Task: estimate the hybrid DFT (HSE06) result for a neutral missing Sn atom in monoclinic ordered Sn0.25Ge0.75Te (space group Pm) (cell size N_atoms = 32).
Answer: theoretical widest gap near the Fermi level 0.693 eV and theoretical gap between filled and empty levels 0.000 eV

Q: What does hybrid DFT (HSE06) give for Ag2O3 (space group Fdd2)?
A: The theoretical widest gap near the Fermi level is 1.759 eV and the theoretical gap between filled and empty levels is 1.759 eV.

Q: What does LAK give for an In substitutional on Mg in pyrite-type MgO2 (with 25% indium)?
A: The theoretical widest gap near the Fermi level is 2.127 eV and the theoretical gap between filled and empty levels is 2.127 eV.
In experiments on MgO2 (Pa-3), the optical gap is 4.41 eV (nanostructure, UV-Vis absorption).

Q: What does DFT (r2SCAN) give for a neutral missing Te atom (site 4 of 7) in rhombohedral ordered CdSe0.125Te0.875 (space group R3m) (cell size N_atoms = 48)?
A: The theoretical widest gap near the Fermi level is 0.983 eV and the theoretical gap between filled and empty levels is 0.983 eV.

Q: What does hybrid DFT (HSE06) give for a Se substitutional on S in rhombohedral LaCu3S3 (space group R-3) (1 in every 12 substituted)?
A: The theoretical widest gap near the Fermi level is 2.161 eV and the theoretical gap between filled and empty levels is 2.161 eV.

Task: estimate the MS-PBEl result for tetragonal CsCd4P3 (space group P4/mmm).
Answer: theoretical widest gap near the Fermi level 0.658 eV and theoretical gap between filled and empty levels 0.658 eV

Task: estimate the hybrid DFT (HSE06) result for a Fe substitutional on Cu in chalcopyrite CuInSe2 (with 12.5% iron) (remark: doubtful: the moment doesn't fit the electron count, so bands are partly filled on this k-mesh).
Answer: theoretical widest gap near the Fermi level 0.542 eV, theoretical gap between filled and empty levels 0.000 eV, net spin moment of the cell 3.25 μB and largest spin moment on one atom 3.126 μB
Experimentally, undoped CuInSe2 (I-42d) has a band gap of 1.01 eV.

Q: What does HSE06+D3(BJ) give for neutral interstitial Cu in trigonal ScBi3Sb2Te9 (space group P3m1) (cell size N_atoms = 45)?
A: The theoretical widest gap near the Fermi level is 0.738 eV and the theoretical gap between filled and empty levels is 0.000 eV.

Task: estimate the HSEsol result for Ag substituting for Au in La3Au3Sb4 (space group I-43d) (1 in 12).
Answer: theoretical widest gap near the Fermi level 0.963 eV and theoretical gap between filled and empty levels 0.963 eV
Experimentally, undoped La3Au3Sb4 (I-43d) has a band gap of 0.15 eV (polycrystal, optical reflectivity).

Q: What does hybrid DFT (HSE06) give for a Pb substitutional on Ag in 2H delafossite AgAlO2 (1 in every 8 substituted) (remark: doubtful)?
A: The theoretical widest gap near the Fermi level is 0.903 eV.
Experimentally, undoped AgAlO2 (β, cristobalite type) has a band gap of 2.95 eV.

Q: What does DD-RSH-CAM give for an Al substitutional on Se (3-fold site) in monoclinic Bi2Se3O10 (space group C2/c) (1 in every 6 substituted)?
A: The theoretical widest gap near the Fermi level is 3.474 eV, the theoretical gap between filled and empty levels is 2.638 eV, the net spin moment of the cell is 1 μB and the largest spin moment on one atom is 0.379 μB.

Task: estimate the DFT-LDA result for a C substitutional on N (1-fold site) in rhombohedral LiN3 (space group R-3m) (1 in every 24 substituted).
Answer: theoretical widest gap near the Fermi level 2.202 eV and theoretical gap between filled and empty levels 0.000 eV